Calculated properties

When CoSiTa [F-43m, no. 216] (at the lattice parameters of WCoSi) is calculated with LDA, the magnetic moment per atom is 0.0 μB per atom. We ran MS-PBEl on MnAu4Mg3 [I4/mmm] (+1.5% biaxial strain in the (001) plane) and found that its magnetic moment per atom is 0.5 μB per atom. We ran r²SCAN on C2Mn2Y [I4/mmm, no. 139] (at the lattice parameters of YMn2B2) and found that its magnetic moment per atom is 0.5 μB per atom. When As2Cr3O8 [P-1, no. 2] is calculated with PBEsol (remark: not the ground state), the magnetic moment per atom is 0.9 μB per atom. When PuAl [P4/mmm] is calculated with TM, the magnetic moment per atom is 2.7 μB per atom. When Pb2CoSbO6 [Fm-3m] is calculated with rSCAN (remark: doubtful: the cells may be in different spin or electronic states, so their differences needn't come from the stated change), the magnetic moment per atom is 0.4 μB per atom. We ran PBEsol on EuPd5 [P6/mmm] (-0.5% biaxial strain in the (0001) plane) and found that its magnetic moment per atom is 1.1 μB per atom. When FeNbO6Pb2 [Fm-3m, no. 225] (+1.6% uniaxial deformation along [110]) is calculated with MVS (remark: not the ground state), the magnetic moment per atom is 0.5 μB per atom. We ran PBEsol+U on CuF6GaK [C2, no. 5] and found that its magnetic moment per atom is 0.1 μB per atom. We ran AM05 on RuPtCuAl [F-43m] (remark: doubtful) and found that its magnetic moment per atom is 0.1 μB per atom. When Co2FeSn [P4/mmm, no. 123] is calculated with PBEsol, the magnetic moment per atom is 1.3 μB per atom. Experiment gives Co2FeSn (Fm-3m) a saturation moment per atom of 1.295 μB (film, 5 K, magnetometry). We ran LDA on S5SnTeV2 [P3m1, no. 156] (biaxially strained by +1.5% in the (0001) plane, cell otherwise fixed) and found that its magnetic moment per atom is 0.1 μB per atom.